Computed values

Task: estimate the HSE06 result for CaInVF6 in P312.
Answer: lowest optical phonon at the zone centre (negative if imaginary) 48.36 cm⁻¹

Q: What does PET-OMat-S (machine-learned potential) give for LiCuSe in F-43m, No. 216 (remark: without LO-TO splitting)?
A: The highest zone-center phonon is 315 cm-1.

Task: estimate the r²SCAN result for Ti<sub>4</sub>Al<sub>3</sub>Ag in I4/mmm, No. 139.
Answer: density of states within about 0.4 eV of the Fermi level 0.892 states/eV per atom, highest zone-centre vibration of the computed cell 328.7 cm⁻¹ and energy of mixing from TiAl and TiAg in the P4/mmm structure -9.721 meV/atom

Q: What does r²SCAN give for Mg<sub>2</sub>In<sub>2</sub>BrCl<sub>5</sub> in I4/mmm, No. 139?
A: The volume is 25.4 Å³/atom.

Q: What does r²SCAN give for CdHg2ZnS4 in R3m (remark: without LO-TO splitting)?
A: The highest zone-center phonon is 321 cm-1.

Task: estimate the HSE06 result for Mg<sub>4</sub>NiGa in I422, No. 97.
Answer: formation energy -0.18 eV/atom

Q: What does r²SCAN give for InGa<sub>5</sub>NPSb<sub>4</sub> in Pmm2, No. 25?
A: The lowest optical phonon at the zone centre (negative if imaginary) is 46.36 cm⁻¹.

Q: What does PBEsol+DMFT give for tetragonal LuCoIrGe2 in I-4m2 (-0.75% equibiaxial strain in (001))?
A: The largest lasting moment of a d shell in the paramagnet is 0.118 μB, the largest instantaneous moment of a d shell is 1.398 μB and the mass enhancement of the quasiparticles is 1.155.

Task: estimate the MACE-MPA-0 (machine-learned potential) result for titanium(III) nitride in R3m, No. 160.
Answer: volume 9.7 Å³/atom
In the lab, TiN (Fm-3m) shows a volume of 9.49 Å³/atom (diffraction).

Task: estimate the HISS+SOC result for BeCdPo<sub>2</sub> in Pmn2<sub>1</sub>, No. 31.
Answer: volume 30.9 Å³/atom

Task: estimate the PBEsol result for Sr<sub>2</sub>Ni<sub>2</sub>Ru<sub>2</sub>Si<sub>3</sub>Ge in C2, No. 5 (ε<sub>biax</sub> = -0.75% in the (001) plane).
Answer: volume 16.9 Å³/atom

Task: estimate the PBEsol result for Rb<sub>2</sub>KTcO<sub>4</sub> in I-4, No. 82.
Answer: volume 19.9 Å³/atom